At the r2SCAN+rVV10 level, Sc5Tl4 in P63/mcm shows a bulk modulus of 74 GPa.

According to DFT-r2SCAN, Zr2Au3 in P4/nmm has a bulk modulus of 151 GPa.

At the the study of adsorption in HSE06+D4 (starting from r2SCAN's structures) level, the chalcopyrite lithium gallium ditelluride (1 1 0) surface shows an adsorption energy of H by HSE06+D4 of 0.79 eV.

At the DFT-PBEsol level, B4 Ta1 W2 in Immm shows a bulk modulus of 345 GPa.

According to DFT-r2SCAN, Ba2 O6 Sr1 Te1 in C2/m has a volume of 15.9 Å³/atom.

At the DFT-r2SCAN level, UO3 in Pm-3m shows a volume of 17.7 Å³/atom. Experiment gives it a volume of 18.06 Å³/atom (diffraction).

According to r2SCAN+rVV10, In1 N2 Y3 in P63/mmc has a formation energy of -1.52 eV/atom.

At the r2SCAN+rVV10 level, S2 Sc2 Se1 in Immm shows a shear modulus of 39 GPa and a Young's modulus of 97 GPa.

According to the study of a defect (r2SCAN+rVV10, along one configuration coordinate), Ru at the As position (Ru(As)) in realgar (arsenic monosulfide) has a width of the defect's emission band at half its height, at 300 K of 0.29 eV and a defect's Huang-Rhys factor of 8.6.

According to DFT-r2SCAN, Cd2 Mg4 N1 in I41/amd (elements: metals) has an energy of the cheapest swap of two unlike atoms of 1.09 eV.

According to an optimally tuned hybrid (PBE-based), O6 Rh2 U1 in P42/mnm has a tuned share of exact exchange at short range of 12.5 % and a spread of the Wannier function that it's tuned on of 1.04 Å².

At the DFT-r2SCAN level, the Al6 La1 Ni1 (1 0 0) surface in P4/mmm (no spin) shows a surface energy of 1.31 J/m2.

At the DFT-r2SCAN level, AgGaTe2 in I-42d shows a formation energy of -0.34 eV/atom. Experimentally, it has a formation enthalpy of -0.3099 eV/atom (298 K, EMF).

At the DFT-r2SCAN level, Ag18 N6 Ni1 O18 Se5 in P3 shows a bulk modulus of 61 GPa.

According to RPBE, Cu5 Sn2 Te7 in C2 has an adsorption energy of O by RPBE of 1.628 eV, an adsorption energy of OOH by RPBE of 3.65 eV and an adsorption energy of O less that of OOH by RPBE of -2.02 eV.

According to r2SCAN+U, LiCr(PO4)F in P-1 has a formation energy of -2.67 eV/atom.

At the r2SCAN+rVV10 level, Bi1 K1 Pb1 in Imm2 shows a density of 7.07 g/cm³, an energy above competing phases of 6 meV/atom, a cohesive energy of 2.54 eV/atom and a states at Fermi level of 0.19 per eV per atom.

At the DFT-r2SCAN level, Ba1 Mn2 O4 in Pbcm shows a shear modulus of 52 GPa and a Young's modulus of 127 GPa.

According to r2SCAN+DMFT at 600 K with a fixed double counting, paramagnetic, CaCu5-type YCo5 (double counting: fixed, kelvin: 600) has a paramagnet's gap by DMFT of 0.0 eV, a paramagnet's largest lasting local moment along one axis by DMFT of 0.64 μB and a largest instantaneous local moment along one axis by DMFT of 1.51 μB.

According to r2SCAN+rVV10, Sc5 Si6 in Cmmm has a bulk modulus of 108 GPa.

According to DFT-r2SCAN, the scheelite-type yttrium vanadate (0 0 1) surface in I41/a has an ionization energy of 7.56 eV.

According to r2SCAN+rVV10, Ag2 Be1 Ge1 Se4 in I-4 has an energy of the cheapest swap of two unlike atoms of 0.85 eV.

At the r2SCAN+rVV10 level, the C2 Ta2 Zr1 (0 0 1) surface in Immm shows a surface energy of 3.07 J/m2.

According to DFT-r2SCAN, Ca17 O27 Sn1 Sr9 in R3m has a density of 4.15 g/cm³, an energy above competing phases of 57 meV/atom and a cohesive energy of 5.46 eV/atom.

According to HSE06+D3, germanium disulphide in P42/nmc has a volume of 21.4 Å³/atom. Experimentally, GeS2 (I-42d) has a volume of 22.88 Å³/atom (diffraction).

According to r2SCAN+rVV10, TbBr in R-3m has a shear modulus of 16 GPa and a Young's modulus of 41 GPa.

At the DFT-r2SCAN level, the (001) surface of Ba2Cu5Si4 in C2/m (remark: on (001), N next to Cu, H to Ba and Si) shows a barrier to splitting adsorbed NH3 in r2SCAN of 0.87 eV, a barrier to splitting gaseous NH3 in r2SCAN of 0.19 eV and a transition-state energy for splitting NH3 in r2SCAN of 0.192 eV.

At the DFT-r2SCAN level, Hf4 O32 Sn1 Sr23 in Cmmm shows a theoretical band gap of 2.82 eV.

At the r2SCAN+rVV10 level, Sm1 Te6 Tl9 in I4/m shows a density of 8.73 g/cm³ and an energy above competing phases of -7 meV/atom.

According to DFT-r2SCAN, the (221) surface of SmRh3 in Pm-3m has an adsorption energy of H2O by r2SCAN of -1.07 eV, an adsorption energy of NH3 by r2SCAN of -0.91 eV and an adsorption energy of H2O less that of NH3 by r2SCAN of -0.167 eV.

At the DFT-r2SCAN level, Al11 La1 in I41/amd shows a net magnetic moment of 0.00 μB/atom.

According to DFT-r2SCAN, the Hf3 O8 Sn1 (0 1 0) surface in P2 has a surface energy of 1.48 J/m2.